Ta2Nb2CN (P3m1), +2% biaxial strain in the (0001) plane by DFT-PBEsol => cell volume per atom 13.9 Å³ per atom
Co2FePd5 (I4/mmm, tetragonal) by DFT (LDA) => cell volume per atom 13.0 Å³ per atom
LaLuS3 (Pnma, orthorhombic) by DFT-r2SCAN => cell volume per atom 24.4 Å³ per atom
FrAgCu2TeSe (Cm, monoclinic), SL with (m, n) = (1, 1) by DFT-r2SCAN => cell volume per atom 34.6 Å³ per atom
Al2PAs (P-4m2), +1.2% uniaxial strain along [001] by GFN1-xTB (tight binding) => cell volume per atom 21.5 Å³ per atom
W4Nb7Mo (I4/mmm, tetragonal) by DFT-HSE06 => cell volume per atom 16.8 Å³ per atom
Pb3MgSe2Te2 (R3m, rhombohedral), (10-10)-plane biaxial strain: +1% by DFT-r2SCAN => cell volume per atom 30.3 Å³ per atom
clausthalite (PbSe), (110)-plane biaxial strain: -1.2% by DFT (LDA) => cell volume per atom 27.1 Å³ per atom; vs measured: unstrained PbSe (Fm-3m): volume = 28.67 Å³/atom (298 K, diffraction)